Computed values

With MACE-MPA-0 (machine-learned potential), we obtain for the Ni-Mn-In compound Ni2MnIn (#225) a volume per atom of 14.0 A^3/atom. Experiment gives Ni2MnIn (Fm-3m) a volume of 14.01 Å³/atom (diffraction).

Calculations on CaB2C2 (#140) with PBEsol yield a volume per atom of 10.5 A^3/atom.

Calculations on Ge3Si (P3m1) with PBE yield a volume per atom of 23.0 A^3/atom.

Calculations on cesium tin lead bromide (Cs4SnPb3Br12) (#229) with r2SCAN yield a volume per atom of 41.3 A^3/atom.

Calculations on indium gallium aluminum phosphide (In2GaAlP4) (#6) with PBEsol yield a volume per atom of 22.8 A^3/atom.

With PBE, we obtain for D022 Al3Zr a volume per atom of 17.7 A^3/atom.

With PET-MAD-S 1.6+D3(BJ) (machine-learned potential), we obtain for In5As4Sb (#119) a volume per atom of 29.2 A^3/atom.

Calculations on Hf3ZrGe4Si4 (C222) with PBEsol yield a volume per atom of 16.6 A^3/atom.

Calculations on HfZrSn2O8 (P-1) with PBE yield a volume per atom of 12.9 A^3/atom.

Calculations on SnBi4Ge3O14 (#166) with PBE yield a volume per atom of 12.8 A^3/atom.

With SevenNet-0 (machine-learned potential), we obtain for the Sc-Cd-Ag-Sn compound Sc3Cd2AgSn3 (#38) a volume per atom of 23.0 A^3/atom.

Calculations on C14 Cr2Hf with MACE-MPA-0 (machine-learned potential) yield a volume per atom of 15.1 A^3/atom.